- ZrSnS₃Se [Pmn2₁], 2D sheet, 2-layer: rMS-RPBEl theoretical E_g (direct) 1.041 eV
- Nb₆RhAu [Pm-3], vanadium substitutional on Nb, 1 out of 24: r2SCAN a-axis lattice constant 5.168 Å, average bond length at the dopant site (14 nearest neighbors) 2.975 Å, relative change in mean atomic volume -0.811 %
- La₅NS₄ [I4/mmm]: PET-OMat-S (machine-learned potential) formation energy from the elements -1.97 eV atom⁻¹
- MgTaRh₂ [I4/mmm], neutral Vac_Mg defect, relative to the pure elements, supercell of 32 atoms: BEEF-vdW (remark: doubtful: it includes the strain energy of another functional's geometry) defect formation enthalpy ΔH_f 1.74 eV
- Fe2CoPt3, (010) film, about 11 Å thick ({110} on the underlying tetragonal axes): mBEEF electron work function 4.99 eV
- Ba2LaNbO6 [C2/m], Lu substituting for Ba, 1 in 6: r2SCAN a-axis lattice constant 10.37 Å, unit-cell parameter b 6.117 Å, c lattice constant 6.015 Å, average bond length at the dopant site (5 nearest neighbors) 2.249 Å, relative change in mean atomic volume -2.499 %
- LaMnOTe₂ [C2/m]: PBEsol (remark: not the ground state; doubtful: the average over energy may be far from the value at the Fermi level itself, and can even change the other way) spin polarisation in the vicinity of the Fermi level 9.34 %
- La₅GeSi₂ [Fmmm], neutral Vac_La defect (14-fold site), periodic cell with 32 atoms: PBEsol average DOS within approximately ±0.4 eV of the Fermi level 0.910 states/eV per atom
- Fe₃Co₂Ni (11-20) [P3m1], film thickness 7.3 Å: HSE06 (remark: not the ground state) max. atomic spin moment m_s 3.366 μB
- Hf₄CN₃ (110) [P4/mmm], film thickness 4.5 Å: r2SCAN+D3(BJ)+SOC electron work function 2.92 eV
- pyrochlore yttrium iridate: r2SCAN a-axis lattice constant 10.16 Å [experiment: a = 10.176 Å (polycrystal, 295 K)]
- Ag₅In₄ [P-1]: PBEsol cell volume per atom 19.4 A^3/atom
- Hf₃GeO₈ [P2/m], neutral Vac_O defect (site 4 of 4), periodic cell with 24 atoms: vdW-DF-cx theoretical maximum gap around the Fermi energy 1.994 eV, theoretical electronic gap between occupied and empty levels 0.108 eV
- Ni₂Se₃ [R-3]: LDA average DOS within approximately ±0.4 eV of the Fermi level 0.587 states/eV per atom
- Sr₂SnS₃ (001) [C2/c], film thickness 11.9 Å: r2SCAN valence band maximum below the vacuum level 3.66 eV
- MgRhCu₂ [P4/mmm], neutral Nᵢ defect, relative to the pure elements, supercell of 32 atoms: HSE06 (remark: doubtful: it includes the strain energy of another functional's geometry) defect formation enthalpy ΔH_f 1.01 eV
- Mg₅Zr₄ [I4/mmm]: SG4 cell volume per atom 22.3 A^3/atom
- Ca₃Ga₄Si₂ (110) [C2/m], film thickness 7.8 Å: HISS average DOS within approximately ±0.2 eV of the Fermi level 0.367 states/eV per atom
- Ga4Al4As7Sb [Cm], neutral As vacancy (site 1 of 7), 32-atom cell, from the pure elements: HSE06 (remark: doubtful: it includes the strain energy of another functional's geometry) defect formation enthalpy ΔH_f 3.63 eV
- AuCu3Zn4 [P4/mmm], In substituting for Zn, 1 in 16: r2SCAN ΔE_sub 0.54 eV
- Ba₂Sr₂Au₂O [I4/mmm]: revTPSS average DOS within approximately ±0.4 eV of the Fermi level 0.638 states/eV per atom
- In₄Al₃As₇ [Imm2], Ge_As defect (next to 3 Al and 1 In), 1 out of 14: SOGGA ΔE_sub 1.45 eV
- HfVO4 [P21/c]: SevenNet-0 (machine-learned potential) cell volume per atom 10.9 A^3/atom
- MoRu₆ [C2/m]: WC (remark: doubtful: it includes the strain energy of another functional's geometry) formation energy from the elements 0.09 eV atom⁻¹
- vanadium metal (001) [Pm-3n], film thickness 11.2 Å: LDA (remark: doubtful: it includes the strain energy of another functional's geometry) γ_surf 2.93 J m-2 [experiment: V (bcc, Im-3m): mean surface energy 2.5 J/m²]
- NaAcTe₂, slab model of the (11-20) surface, ≈9-Å-thick layer, film plane {110} in the underlying cubic frame, outermost Ac exchanged for Bi: HSEsol theoretical electronic band gap 1.73 eV
- Zr₂Sn [P6₃/mmc]: PET-OMat-S (machine-learned potential) cell volume per atom 22.3 A^3/atom
- Ir2Ni3 [R-3m]: PBEsol (remark: without LO-TO splitting) highest optical phonon frequency at Γ 279 cm-1
- lanthanum oxide bromide, slab model of the (101) surface, thickness ≈ 14 Å: HSE06 electron affinity 0.92 eV
- Zn4Hg3Te7 [P1], B-on-Zn substitution (site 2 of 4), 1 of 8 replaced: HSE06 theoretical maximum gap around the Fermi energy 0.705 eV, theoretical electronic gap between occupied and empty levels 0.000 eV
- MgPtCu₄ [F-43m], neutral Vac_Pt defect, relative to the pure elements, supercell of 24 atoms: LDA defect formation enthalpy ΔH_f 2.36 eV
- In₃GaN₂As₂ [Amm2], Cd_Ga defect, 1 out of 4: r2SCAN a-axis lattice constant 3.780 Å, unit-cell parameter b 7.718 Å, c lattice constant 11.13 Å, average bond length at the dopant site (2 nearest neighbors) 2.402 Å, relative change in mean atomic volume 1.098 %